Simulation summary

When TlCaSbBr2Cl4 (C2) is calculated with DD-r2SCANH, the theoretical band gap is 4.70 eV. When AgIrCaBaN (Imma) is calculated with DFT-PBEsol, the bulk modulus is 74 GPa. We ran DFT (r2SCAN) on GaIn3N4 (I-42m) (+2% biaxial strain in the (001) plane) and found that its theoretical band gap is 0.17 eV. We ran MACE-MPA-0 (machine-learned potential) on Zn2RbBO3Cl2 (R32) and found that its formation energy is -1.98 eV/atom. When In5As2Sb3 (Imm2) is calculated with DFT (r2SCAN), the lowest optical phonon at the zone centre (negative if imaginary) is 38.49 cm⁻¹, the mean lattice thermal conductivity at 300 K is 11.09 W/(m K) and the mean lattice thermal conductivity at 300 K with a single isotope of each element is 11.12 W/(m K). When Hf3Se4Te2 (C2/m) is calculated with r2SCAN+D3(BJ), the volume is 27.4 Å³/atom. We ran mBEEF on CuPt3Ca2 (R-3m) and found that its formation energy is -0.89 eV/atom. When Al3In3NP5 (P3m1) (+1% uniaxial strain along [1-100]) is calculated with r2SCANh, the volume is 21.3 Å³/atom. When Sc4ZnP4S (R3m) is calculated with DFT-PBEsol (remark: without LO-TO splitting), the highest zone-center phonon is 399 cm-1. When BiCd2NaKAs (Imm2) is calculated with PET-OMat-S (machine-learned potential), the bulk modulus is 17 GPa. We ran DFT (LDA) on Ni2PtSc (P4/mmm) (at 10 GPa) and found that its magnetic moment is 0.02 μB/atom. When Zn3HgS4 (Cm) (at 1 GPa) is calculated with DFT-PBEsol, the lowest optical phonon at the zone centre (negative if imaginary) is 30.67 cm⁻¹. When CdSnS2 (P4/mmm) is calculated with optB88-vdW, the density of states within about 0.2 eV of the Fermi level is 0.173 states/eV per atom and the mean Fermi velocity is 7.258 10⁵ m/s. We ran PET-MAD-S 1.6+D3(BJ) (machine-learned potential) on Sc2CuAgSe4 (I-42m) (remark: without LO-TO splitting) and found that its highest zone-center phonon is 273 cm-1. When K2TeSOF4 (Cm) is calculated with DFT (r2SCAN), the formation energy is -2.00 eV/atom. We ran DFT (r2SCAN) on Al2NbHf3 (P-3m1) and found that its density of states within about 0.2 eV of the Fermi level is 0.843 states/eV per atom, its Drude plasma energy (mean over directions) is 3.132 eV, its Drude plasma energy (in the basal plane) is 2.858 eV, its Drude plasma energy (along c) is 3.617 eV, its resistivity times mean free path, ρλ (mean over directions) is 14.98 10⁻¹⁶ Ω m² and its resistivity times mean free path, ρλ (in the basal plane) is 17.33 10⁻¹⁶ Ω m². When Co2RuNb (P4/mmm) is calculated with BEEF-vdW (remark: without LO-TO splitting), the highest zone-center phonon is 231 cm-1. When Cd2Li2Cs2TeSe3 (C2) is calculated with DFT-PBEsol, the volume is 28.8 Å³/atom. When Ti2PdAg (Fm-3m) (on the lattice of Sc2PdAg) is calculated with r2SCAN+rVV10, the magnetic moment is 0.69 μB/atom. When SnMnNa2I6 (R3) is calculated with DFT (r2SCAN) (remark: without LO-TO splitting), the highest zone-center phonon is 147 cm-1. When SnPtRhSc (I-4m2) is calculated with OFR2, the volume is 16.7 Å³/atom. When CuTiHf (I4mm) is calculated with RPA@r2SCAN, the formation energy is -0.11 eV/atom. We ran PET-MAD-S 1.6 (machine-learned potential) on CaO (P6_3/mmc) (+1.5% biaxial strain in the (0001) plane) and found that its volume is 14.1 Å³/atom. In the lab, unstrained CaO (Fm-3m) shows a volume of 13.91 Å³/atom (diffraction). When VMoAs2 (P-3m1) is calculated with optB88-vdW, the formation energy is -0.31 eV/atom.